rhombohedral ordered AlP$_{0.875}$Sb$_{0.125}$ (R3m) / DFT-PBE / volume per atom: 22 Å³ per atom
trigonal ordered Si$_{0.5}$Ge$_{0.5}$ (P3m1), +2% uniaxial strain along [0001] / PET-OMAD-S (machine-learned potential) / volume per atom: 22 Å³ per atom
rhombohedral ZnHgSeTe (R3m) / DFT (r2SCAN) / volume per atom: 29 Å³ per atom
orthorhombic CoCu (Cmmm) / vdW-DF-C09 / volume per atom: 11 Å³ per atom
tetragonal Th$_2$Cu (I4/mcm) / DFT (r2SCAN) / volume per atom: 25 Å³ per atom; vs expt.: volume = 26.00 Å³/atom (diffraction)
orthorhombic MnCoF$_2$Cl$_2$ (Cmmm) / DFT-PBE / volume per atom: 16 Å³ per atom
trigonal Ta$_2$NbN$_3$ (P3), -1.6% uniaxial strain along [11-20] / SevenNet-0 (machine-learned potential) / volume per atom: 12 Å³ per atom
orthorhombic Y$_3$NbO$_7$ (Cmmm), at 10 GPa / DFT (r2SCAN) / volume per atom: 13 Å³ per atom
B2 MnZn (Pm-3m) / DFT-PBE / volume per atom: 14 Å³ per atom; vs expt.: volume = 14.47 Å³/atom (diffraction)
A15 Nb$_3$Ga / DFT-PBE / volume per atom: 17 Å³ per atom; vs expt.: volume = 17.21 Å³/atom (diffraction)
hexagonal Eu$_2$SnBi$_3$ (P6$_3$/mmc) / PBE+U / volume per atom: 34 Å³ per atom
rhombohedral B$_5$AlN$_6$ (R3), +1% uniaxial strain along [0001] / PET-MAD-S 1.6 (machine-learned potential) / volume per atom: 7 Å³ per atom
rhombohedral GaAl$_6$N$_7$ (R3m) / PBE+D3 / volume per atom: 11 Å³ per atom
monoclinic Sn$_4$Ge$_4$SeTe$_7$ (Cm), -1.5% biaxial strain in the (100) plane / DFT (r2SCAN) / volume per atom: 30 Å³ per atom
trigonal Co$_9$Al$_2$Ge (P-3m1) / SevenNet-l3i5 (machine-learned potential) / volume per atom: 11 Å³ per atom
GeSi5N8 (I-4) / PET-MAD-S 1.6 (machine-learned potential) / volume per atom: 10 Å³ per atom